Q: What does DFT (r2SCAN) give for Co₂CsSe₂ in No. 139?
A: The V/N is 23.4 Å³ per atom.

Q: What does DFT (r2SCAN) give for OsHf in No. 221?
A: The heat of formation is -0.77 eV per atom.
Experimentally, OsHf (Pm-3m) has a formation enthalpy of -93.4 kJ/mol, or -0.484 eV/atom.

Task: estimate the DFT (r2SCAN) result for B2 AlNi.
Answer: bulk modulus B0 178 GPa
In the lab, it shows a bulk modulus of 158 GPa.

Q: What does DFT (r2SCAN) give for FeMnSrAs₂ in No. 164?
A: The calculated band-gap energy is 0.52 eV.

Task: estimate the DFT (r2SCAN) result for AlBa₂F₇ in No. 129.
Answer: V/N 15.4 Å³ per atom

Task: estimate the r2SCAN+U result for Fe₂RbF₇ in No. 139.
Answer: density 4.36 g/cc

Q: What does r2SCAN+U give for AlCrO3 in R-3?
A: The total magnetic moment per atom is 0.00 μB per atom.

Task: estimate the DFT (r2SCAN) result for ZnNiMn in No. 99.
Answer: largest atomic magnetic moment 3.70 Bohr magnetons, saturation magnetisation μ_0M_s 1.34 T, absolute spin polarisation at the Fermi level 7 % and magnetic energy difference ΔE = E_other − EFM (lowest-energy other order) 18 meV per magnetic atom

Q: What does DFT (r2SCAN) give for Co₄Mn₂SiB in No. 123?
A: The V/N is 10.1 Å³ per atom.

Task: estimate the DFT (r2SCAN) result for Li₃Sb in No. 225.
Answer: total magnetic moment per atom 0.00 μB per atom

Q: What does DFT (r2SCAN) give for Co₂Be₃S₅ in No. 119?
A: The heat of formation is -0.91 eV per atom.

Q: What does DFT (r2SCAN) give for CoKO₂ in No. 129?
A: The heat of formation is -1.46 eV per atom.

Task: estimate the DFT (r2SCAN) result for MnFe4Co5 in P4/m.
Answer: largest atomic magnetic moment 3.40 Bohr magnetons, saturation magnetisation μ_0M_s 2.42 T, absolute spin polarisation at the Fermi level 58 % and magnetic energy difference ΔE = E_other − EFM (lowest-energy other order) 138 meV per magnetic atom

Task: estimate the DFT (r2SCAN) result for Fe₂LaBaO₆ in No. 225.
Answer: V/N 12.1 Å³ per atom

Task: estimate the DFT (r2SCAN) result for YFe2B2 in I4/mmm (remark: the magnetic order is undecided).
Answer: total magnetic moment per atom 0.59 μB per atom

Q: What does DFT (r2SCAN) give for Cr₂Mn₂Be₅S₉ in No. 119?
A: The largest atomic magnetic moment is 4.00 Bohr magnetons, the saturation magnetisation μ_0M_s is 0.00 T and the magnetic energy difference ΔE = E_other − EFM (lowest-energy other order) is -174 meV per magnetic atom.

Q: What does DFT (r2SCAN) give for cubic perovskite AlLaO₃?
A: The electronic contribution to the dielectric constant from r2SCAN is 4.45.
In experiments on AlLaO3 (phase not stated), the electronic permittivity is 4.

Q: What does r2SCAN+U give for MnLiO₂ in No. 141?
A: The strain ε of the best symmetry-retaining coincidence lattice with Fe(001) is 2.1 %.

Q: What does DFT (r2SCAN) give for Mg2NiCo2Se5 in P-4m2?
A: The total magnetic moment per atom is 0.80 μB per atom.

Q: What does r2SCAN+rVV10 give for MnLaAsO in No. 63?
A: The V/N is 18.5 Å³ per atom.

Q: What does RPBE against the same mixture give for MnBe in Pm-3m (compare: mixture)?
A: The RPBE reaction energy for formation from the competing phases is 59 meV per atom.

Task: estimate the DFT (r2SCAN) result for CrLaTeO₆ in No. 149.
Answer: density 5.71 g/cc, decomposition energy (negative if stable) -33 meV per atom and E_coh per atom 5.32 eV per atom

Task: estimate the DFT (r2SCAN) result for Co₂FeTi in No. 225.
Answer: epitaxial strain on GaAs(111) (best simple symmetry-preserving lattice match) 2.7 %

Task: estimate the r2SCAN+rVV10 result for Ba₄KSb₃O in No. 140.
Answer: V/N 35.9 Å³ per atom

Q: What does DFT (r2SCAN) give for perovskite CrSrO₃?
A: The V/N is 11.1 Å³ per atom.

Task: estimate the DFT (r2SCAN) result for rock-salt LiCl.
Answer: heat of formation -2.07 eV per atom
In experiments on LiCl (Fm-3m), the formation enthalpy is -408 kJ/mol (cubic).

Q: What does r2SCAN+rVV10 give for cubic MnSrO₃?
A: The density is 5.86 g/cc, the decomposition energy (negative if stable) is 29 meV per atom and the E_coh per atom is 5.47 eV per atom.

Q: What does DFT (r2SCAN) give for Y2Mn2GeSi in P4mm?
A: The total magnetic moment per atom is 0.00 μB per atom.

Task: estimate the DFT (r2SCAN) result for Li2ThO3 in C2/c.
Answer: calculated band-gap energy 3.95 eV

Task: estimate the hybrid DFT (HSE06) result for tetragonal SrHfO3 in I4/mcm.
Answer: calculated Eg^dir 5.78 eV
Experimentally, SrHfO3 (Pnma) has a band gap of 6.1 eV (film, spectroscopic ellipsometry).

Task: estimate the PBEsol+DMFT at 600 K result for GaMn₂NaO₄ in No. 121 (double counting: following, kelvin: 600).
Answer: magnetic-ion contribution to the states at the poorer edge of the DMFT gap (0 if there is no gap or a wide band sets it) 0.0 %

Task: estimate the DFT (r2SCAN) result for Mn7NiSn in P3m1.
Answer: density 6.96 g/cc, decomposition energy (negative if stable) 37 meV per atom, E_coh per atom 3.44 eV per atom and DOS at the Fermi level 0.63 per eV per atom